Calculated properties

When Mg2ZnO3 [P-3m1] ((0001) biaxial strain, ε = -0.8%) is calculated with GW (G0W0@PBE), the calculated smallest direct gap is 5.229 eV.

When beta-yttrium disilicate [C2/m] ((100) biaxial strain, ε = -2%) is calculated with HSE06@PBE, the calculated smallest direct gap is 6.614 eV.

We ran PBE0@PBE on Pb4S2SeTe [Pm] (+2.25% equibiaxial strain in (100), other strain components zero) and found that its calculated smallest direct gap is 1.537 eV.

We ran GW (G0W0@PBE) on cubic LaAlO3 [Pm-3m] (+1% biaxial strain in the (111) plane) and found that its calculated smallest direct gap is 4.863 eV. Experiment gives unstrained LaAlO3 (perovskite, R-3c) a band gap of 5.6 eV.

When ordered ZnSe0.5Te0.5 [P3m1] ((11-20) biaxial strain, ε = +1.5%) is calculated with WC, the calculated smallest direct gap is 0.170 eV. As measured, unstrained ZnSe0.5Te0.5 (alloy, F-43m) has a band gap of 2.3 eV.

When TaSbO5 [Pmc21] is calculated with HSE06@PBE, the calculated smallest direct gap is 3.717 eV.

When ScCoO3 perovskite (external pressure of 3 GPa) is calculated with PW91, the calculated smallest direct gap is 0.576 eV.

We ran GW (G0W0@PBE) on ordered Ga0.5Al0.5N [Pmc21] and found that its calculated smallest direct gap is 4.125 eV.

We ran RPBE+D3 on ordered InP0.75As0.25 [Cm] and found that its calculated smallest direct gap is 0.428 eV.

We ran PBE0 on willemite-II silicon nitride and found that its calculated smallest direct gap is 6.482 eV. Measurements on Si3N4 (Fd-3m) find a band gap of 4.85 eV (powder, soft X-ray emission and absorption).

We ran B3LYP on lithium antimonide [Fm-3m] (+2.4% equibiaxial strain in (111), other strain components zero) and found that its calculated smallest direct gap is 3.052 eV. When Li3Sb (Fm-3m) is measured, the smallest direct gap is 3.1 eV (film, optical).

When ordered AlP0.5As0.5 [P3m1] (uniaxial strain ε = +0.5% along [11-20]) is calculated with HSEsol, the calculated smallest direct gap is 2.879 eV.

We ran HSE03 on zinc silicon nitride [P3m1] and found that its calculated smallest direct gap is 1.633 eV.

We ran PBEsol on SnZrO3 [Pm-3m] (optimization started from an orthorhombic Pmmm cell) and found that its calculated smallest direct gap is 1.698 eV.

When Mg2Sn2HfO8 [C2/m] is calculated with TPSS, the calculated smallest direct gap is 2.446 eV.

When K2TaNbO6 [P4/mmm] (external pressure of 10 GPa) is calculated with optB86b-vdW, the calculated smallest direct gap is 2.042 eV.

When RbLaSn2O6 [P4/mmm] ((100) biaxial strain, ε = +0.75%) is calculated with PBEsol+D3, the calculated smallest direct gap is 1.717 eV.

When InGaAl2O6 [R3] (-3% uniaxial strain along [11-20]) is calculated with HSE06@PBE, the calculated smallest direct gap is 4.538 eV.

We ran HSE06@PBE on Cd2Sn2S3Se [P1] (cell parameters taken from Pb2Sn2S3Se) and found that its calculated smallest direct gap is 1.348 eV.

We ran PBEsol on scandium aluminate [R3c] and found that its calculated smallest direct gap is 4.867 eV.

We ran revTPSS on InGaAlAs3 [P3m1] and found that its calculated smallest direct gap is 0.274 eV.

When GaBNP [P3m1] (external pressure of 10 GPa) is calculated with PBE0@PBE, the calculated smallest direct gap is 2.177 eV.

When ZnSnO2 [P4/nmm] is calculated with HSE06@PBE, the calculated smallest direct gap is 2.014 eV.

When TiSiC2 [P3m1] (cell parameters taken from ZrSiC2) is calculated with GW (G0W0@PBE), the calculated smallest direct gap is 1.484 eV.